Calculations on Mg3Cd3Se2Te4 in P3m1 with DFT-LDA yield an atomic volume of 31.0 Å³ per atom.

Calculations on NbRuCu in I4mm with r2SCAN-L yield a formation energy of -0.11 eV atom⁻¹.

Calculations on CaLaNO in R3m (on the lattice of SrLaNO) with HSE06 hybrid DFT yield a calculated min. direct gap of 3.080 eV.

Calculations on Hf2InS in R3m with GGA-PBEsol yield a Debye temperature Θ_D from the average sound velocity of 267.8 K.

Experimentally, Na3AlP2 (Ibam) has a density of 1.94 g/cm³ (orthorhombic, X-ray density) and a = 6.764, b = 13.176 Å (diffraction, on the paper's own axes). Calculations on Na3AlP2 in Ibam with r2SCAN meta-GGA yield a mass per unit volume of 1.958 g/cm3, a mean nearest-neighbour distance of 2.634 Å, a unit cell dimension a of 6.759 Å, a unit-cell parameter b of 13.20 Å, a c-axis length of 6.003 Å and an average nearest-neighbor distance around P (CN = 2) of 2.413 Å.

With GW (G₀W₀@HSE06), we obtain for MgIn2SnAs4 in I-42m (+1% biaxial strain in the (001) plane) a calculated min. direct gap of 0.930 eV.

With HSE06 hybrid DFT, we obtain for CuAg in Pmmn a calculated band gap of 0.00 eV.

With PET-MAD-S 1.6 (machine-learned potential), we obtain for Zr2Cu2GeSiSb2 in P-4m2 a bulk modulus of 107 GPa.

With r2SCAN meta-GGA, we obtain for Co2AgAl3 in P4/mmm a ρ_ph(300 K) in the ab plane of 15.89 uOhm cm, a phonon contribution to the c-axis resistivity at 300 K of 10.64 uOhm cm, a λ of 0.219 and a 300 K electron mean free path of 15.36 nm.

Calculations on BaV2PdO8 in P-3 (+1% biaxial strain in the (11-20) plane) with DD-RSH-CAM yield a calculated min. direct gap of 4.548 eV.

With SCAN, we obtain for CaPtSiGe2 in I4mm (+2.4% biaxial strain in the (110) plane, other dimensions held) a DOS near E_F (about ±0.2 eV) of 0.310 states/eV per atom, an E_strain of 14.43 meV atom⁻¹ and an average in-plane stress (tensile positive) of 5.024 GPa.

With GGA-PBEsol, we obtain for Hg4Se2STe in Pm an atomic volume of 29.3 Å³ per atom.

Calculations on PS in C2/c (at 3 GPa) with PET-MAD-S 1.6+D3(BJ) (machine-learned potential) (remark: without LO-TO splitting) yield a highest optical phonon frequency at Γ of 466 cm⁻¹.

Calculations on SnHfSiGeO7 in P1 with HSE06 hybrid DFT (remark: without LO-TO splitting) yield a highest optical phonon frequency at Γ of 962 cm⁻¹.

With r2SCAN meta-GGA, we obtain for SrSc2Se4 in Fd-3m (on the lattice of SrLu2Se4) a mean nearest-neighbour distance of 2.828 Å and a mean Sc-site bond distance (CN = 6) of 2.803 Å.

With GGA-PBEsol, we obtain for BaAgSi2P3 in P21/m a lowest ω_opt(Γ) (< 0 if imaginary) of 42.81 cm⁻¹, a ⟨ε_∞⟩ of 11.24 and a n_avg (long-wavelength limit, mean over directions) of 3.353.

In experiments on unstrained AgInO2 (3-layer polytype, R-3m), the band gap is 2.1 eV (powder, diffuse reflectance). Calculations on delafossite silver indium oxide in R-3m (+1% uniaxial strain along [11-20]) with HSE06 hybrid DFT yield a calculated band gap of 1.65 eV.

With rMS-RPBEl, we obtain for dhcp palladium (+1.6% uniaxial strain along [11-20], other dimensions held) a DOS near E_F (about ±0.2 eV) of 2.117 states/eV per atom, a mean Fermi velocity ⟨v_F⟩ of 2.418 10⁵ m/s, an E_strain of 2.777 meV atom⁻¹ and an applied uniaxial stress (σ > 0 for tension) of 3.412 GPa.

Calculations on SrPtAuIn in R3m with SevenNet-l3i5 (machine-learned potential) yield a shear modulus (VRH average) of 19.61 GPa, an isotropic Young's modulus in the Voigt–Reuss–Hill (VRH) scheme of 53.09 GPa, an elastic tensor component C11 of 109.8 GPa, an elastic tensor component C12 of 74.53 GPa, an elastic tensor component C13 of 34.93 GPa and an elastic tensor component C33 of 69.28 GPa.

Calculations on TaNbAsBi in Pc with PET-OMAD-S (machine-learned potential) (remark: without LO-TO splitting) yield a highest optical phonon frequency at Γ of 264 cm⁻¹.

Calculations on Tl3VO4 (thallium(I) orthovanadate) in Imm2 (+1.5% uniaxial strain along [100]) with r2SCAN meta-GGA yield a lowest ω_opt(Γ) (< 0 if imaginary) of 22.36 cm⁻¹, a ⟨ε_∞⟩ of 5.188 and a n_avg (long-wavelength limit, mean over directions) of 2.278.

Calculations on SrPbBr4 in P4/mmm with GGA-PBEsol yield a m_e* of 0.35 mₑ.

Calculations on BaPdZn2 in R3m with r2SCAN meta-GGA yield a ρ_ph(300 K) in the ab plane of 23.98 uOhm cm, a phonon contribution to the c-axis resistivity at 300 K of 69.09 uOhm cm, a λ of 0.627 and a 300 K electron mean free path of 4.838 nm.

With HSE06 hybrid DFT, we obtain for CaSiF6 in R-3 a calculated band gap of 10.16 eV.